Crystal; Space group; Case; Theory; Remark; ρ(300 K) [μΩ·cm]; observed
AgHf₂; #139; -; GGA-PBEsol; -; 18.6; -
AlAg₄Y; #216; using the YAg₄In cell parameters; GGA-PBEsol; doubtful; 78.9; -
AlMg₃B₈; #191; -; GGA-PBEsol; -; 5.4; -
Cu₆TaTi₂; #191; -; r²SCAN; -; 19.0; -
Ir₂MoTa; #47; -; GGA-PBEsol; -; 11.0; -
TiP-type ZrAs; -; sheared by +5.4% between the [112̄0] and [0001] axes; r²SCAN; -; 40.4; unstrained ZrAs (P63/mmc): resistivity 393 μΩ cm (powder, 300 K, four-lead)
PdAuCa₂; #123; -; GGA-PBEsol; -; 10.8; -
Mg5Co; P4/mmm; -; r²SCAN; -; 6.4; -
AlGa₂Ti; #119; using the ZrGa₂Al cell parameters; GGA-PBEsol; -; 15.3; -
ZrTiB₂; #38; -; r²SCAN; -; 26.7; -
MoP₂; #36; sheared by +4.5% between the [001] and [010] axes; r²SCAN; doubtful; 39.3; unstrained MoP2 (orthorhombic Cmc21): resistivity 25.78 μΩ cm (single crystal, 300 K, four-probe resistivity)
TiPd2Cu; I4/mmm; -; GGA-PBEsol; -; 10.9; -
SnPdPtMg; #216; using the MgPtPdAl cell parameters; r²SCAN; -; 7.8; -
AlTi₃N₂ MAX phase; -; -; GGA-PBEsol; -; 53.9; -
W₄Mo₅; #164; -; GGA-PBEsol; -; 6.1; -
TiHfCN; P4mm; -; GGA-PBEsol; -; 20.3; -